Computed values

Formula  Symmetry  System  Method  Remark  Volume per atom [Å³/atom]  measured
tetragonal Nb$_3$MoRu$_2$  P4/mmm, no. 123  -1.5% [001] uniaxial strain  PET-OMAD-S (machine-learned potential)  -  15.7  -
tetragonal Cr$_2$B  -  -  PBEsol  -  9.1  volume = 9.67 Å³/atom (diffraction)
cubic ScGa$_3$N$_4$  P$\bar{4}$3m, no. 215  -  HSE06  -  12.1  -
tetragonal MgLaIrGe$_2$  I$\bar{4}$m2, no. 119  +1.2% [001] uniaxial strain  TPSS  -  19.8  -
orthorhombic La$_2$CuN$_3$  Immm, no. 71  (100)-plane biaxial strain: +2.4%  HSE06  -  15.3  -
monoclinic TiZn$_2$Al$_5$  C2/m, no. 12  -  HSE06  -  16.1  -
B2 TiAl  Pm$\bar{3}$m, no. 221  -  PBEsol  -  15.7  -
rhombohedral BaLa$_2$SnO$_6$  R$\bar{3}$, no. 148  -  MACE-MPA-0 (machine-learned potential)  -  17.6  -
rhombohedral Pb$_2$Sn$_2$MgS$_5$  R3m, no. 160  -  r²SCAN  -  24.0  -
tetragonal CSe$_2$  P4$_2$/mnm, no. 136  -  rVV10  -  29.4  -
orthorhombic Ni$_2$AgCu$_5$  Pmm2, no. 25  -2% [100] uniaxial strain  PBEsol  -  11.7  -
trigonal Cr$_2$S$_3$Se  P3m1, no. 156  -  r2SCAN+D3(BJ)  -  16.9  -
Sb4SSeTe4  Cm  -  PET-MAD-S 1.6+D3(BJ) (machine-learned potential)  -  30.2  -
YHfPt6  Cmmm  Cmmm order  MACE-MPA-0 (machine-learned potential)  -  17.0  -
rhombohedral Ga$_2$Al$_2$B$_3$As$_7$  R3m, no. 160  (0001)-plane biaxial strain: +1.5%  PBEsol  -  19.2  -
Fe2Ni5Pd5  Pmm2  Pmm2 order with 67% unlike pairs  EAM (force field)  -  12.9  -
monoclinic GeCl$_2$Br$_2$  C2/c, no. 15  at p = 1.5 GPa  PBEsol+D3  -  25.9  -
monoclinic C$_7$H$_3$F$_2$P  P2$_1$/m, no. 11  -  PET-MAD-S 1.6+D3(BJ) (machine-learned potential)  -  13.1  -
hexagonal Mg$_2$ZnBN$_3$  P6$_3$/mmc, no. 194  -  PET-OMAD-S (machine-learned potential)  -  12.1  -
monoclinic Hf$_3$Zr$_2$N$_4$  C2/m, no. 12  (001)-plane biaxial strain: -2.4%  PBEsol  -  12.4  -
Co9CuSn2  P-3m1  -  PBEsol  -  12.0  -
tetragonal Ta$_5$Mn$_3$  P4/mmm, no. 123  -  MACE-MPA-0 (machine-learned potential)  -  15.3  -
hexagonal ScCl$_3$  P6$_3$/m, no. 176  -  SevenNet-l3i5 (machine-learned potential)  doubtful: it relaxed to a cell whose proportions differ from the given one's by over 8%  35.5  ScCl3 (R-3): volume = 26.11 Å³/atom (293 K, diffraction)
trigonal In$_3$Ag$_2$Co$_2$Sb$_3$  P3m1, no. 156  -2.4% [1$\bar{1}$00] uniaxial strain  HSE06  -  21.2  -